Calculated properties

Formula; Symmetry; System; Method; Remark; Result; experiment
CuAu2; P-3m1; -0.75% biaxial strain in the (0001) plane; PBE; doubtful; mean in-plane stress σ∥ (positive = tensile) -1.351 GPa; -
Zn2CdMgO4; Amm2; +2.4% biaxial strain in the (001) plane; HSE06@PBE; -; calculated VBM–CBM gap 2.23 eV; -
CoIrSi4; R-3m; -; PBEsol; -; volume 13.8 A^3/atom; -
wurtzite aluminum antimonide; -; -1.5% biaxial strain in the (0001) plane; GW (G0W0 from PBEsol); -; calculated direct band gap 1.848 eV; unstrained AlSb (F-43m): smallest direct gap = 2.21 eV (298 K)
AuCoFe; Pmm2; -; SevenNet-l3i5 (machine-learned potential); -; volume 14.0 A^3/atom; -
B2 ruthenium aluminide; Pm-3m; +1% biaxial strain in the (111) plane; PBE; -; "density of states within about 0.2 eV of the Fermi energy 0.797 states/eV per atom; average band velocity magnitude at EF 5.532 10⁵ m/s"; -
La2PdCoSi4; Amm2; at 4 GPa; MACE-MPA-0 (machine-learned potential); -; volume 18.1 A^3/atom; -
Mo2Co; I4/mcm; -; EAM (force field); -; compression modulus 252 GPa; -
Fe3InO6; R3; -1.5% biaxial strain in the (0001) plane; PBEsol; -; lattice strain perpendicular to the (0001) planes 1.589 %; -
Sn3GeO8; Pmm2; -; PBE; -; ΔE relative to the Immm configuration 6.747 meV/atom; -
MoWReO9; P2/m; -; PBE; -; density of states within about 0.4 eV of the Fermi energy 0.129 states/eV per atom; -
VReS4; -; sheet, +3% uniaxial strain along a shortest lattice vector; MACE-MPA-0 (machine-learned potential); -; "energy difference ΔE with respect to the unstrained lattice 12.83 meV/atom; uniaxial stress as force per unit width (positive for tension) 2.749 N/m"; -
L12 MnNi3; Pm-3m; -0.5% biaxial strain in the (111) plane; PBEsol; -; volume 10.7 A^3/atom; unstrained MnNi3 (Pm-3m): volume = 11.60 Å³/atom (diffraction)
L21 InCu2Sc; -; -; PBEsol; -; "density of states within about 0.2 eV of the Fermi energy 0.355 states/eV per atom; average band velocity magnitude at EF 6.137 10⁵ m/s"; -
GeCrTe3; -; 2D sheet; PW91; -; E_vac − E_CBM 4.64 eV; -
wurtzite SiGe; P63mc; -1.6% biaxial strain in the (0001) plane; PBEsol; -; volume 20.6 A^3/atom; -
zirconium silicon telluride; P4/nmm; +1% biaxial strain in the (100) plane, other dimensions held; PBE+D3(BJ); -; "average nearest-neighbor distance 2.786 Å; shortest Zr nearest-neighbour distance 2.806 Å; longest Zr–X distance (X = first-shell neighbor) 2.912 Å"; -
L11 PtCu; R-3m; -; LDA; -; calculated VBM–CBM gap 0.00 eV; -
FeMg3Te4; P-4m2; +3.6% biaxial strain in the (110) plane, other dimensions held; LDA; -; total magnetic moment per atom 0.00 Bohr magnetons per atom; -
VHfO4; P-42_1m; no spin; PBEsol; -; volume 11.0 A^3/atom; -
Ta4Nb2N3; Cm; -; PET-OMat-S (machine-learned potential); -; compression modulus 271 GPa; -
SiO2; Ima2; at 8 GPa; PET-OMAD-S (machine-learned potential); -; volume 12.4 A^3/atom; SiO2 (P3221) at ambient pressure: volume = 12.55 Å³/atom (diffraction)
Sn3Ge5; Pm; +1% biaxial strain in the (001) plane; PBE; -; density of states within about 0.2 eV of the Fermi energy 0.113 states/eV per atom; -
ZnTlGaO4; R3m; -1% uniaxial strain along [11-20]; PBE; -; volume 12.7 A^3/atom; -